Calculated properties

We ran DFT-PBEsol on substitutional Y on the Sn site in columbite-type SnO2 (1 in 8) and found that its substitution energy is -2.54 eV. We ran r2SCAN+rVV10 on AgCuGa4 in #123 and found that its calculated band gap is 0.00 eV. When TiIrSi in #62 is calculated with HSE12, the volume is 14.2 Å³ per atom. We ran DFT-PBEsol on the neutral La vacancy in SrLaPt2P2 in #164 (24-atom cell) and found that its density of states within about 0.4 eV of the Fermi level is 0.612 states/eV per atom. We ran MACE-MPA-0 (machine-learned potential) on Ca5Ga in #123 and found that its lowest optical phonon at the zone centre (negative if imaginary) is 56.08 cm⁻¹. In experiments on Al7As4Sb3 (alloy, F-43m), the band gap is 1.64 eV (film, photocurrent spectrum). When neutral As on the Sb site (site 3 of 3) in Al7As4Sb3 in #8 (28-atom cell) is calculated with DFT-HSE06, the calculated widest gap near the Fermi level is 1.375 eV and the calculated gap between filled and empty levels is 1.375 eV. We ran MGGAC on Ti4IrCu in P4/mmm and found that its density of states within about 0.2 eV of the Fermi level is 0.483 states/eV per atom. When the (010) surface of MgSnZn2O4 in Cm (8.4 Å film) is calculated with DFT-r2SCAN, the mean distance to the nearest neighbour is 1.953 Å, the distance between the film's outermost nuclei is 8.007 Å and the shortest distance between two atoms is 1.860 Å. When Li4BaAs2 in R-3m is calculated with GW (G0W0 from PBEsol), the calculated band gap is 1.17 eV. We ran PBEsol+DMFT on Ru2Si in #62 and found that its largest lasting moment of a d shell in the paramagnet is 0.110 μB and its largest instantaneous moment of a d shell is 1.501 μB. We ran DFT-HSE06 on the LaAu(001) surface in #62 (8.9 Å film) and found that its density of states within about 0.2 eV of the Fermi level is 0.799 states/eV per atom. We ran DFT-HSE06 on the InSnSb(11-20) surface in #156 (4.3 Å film) and found that its ionization potential is 4.31 eV.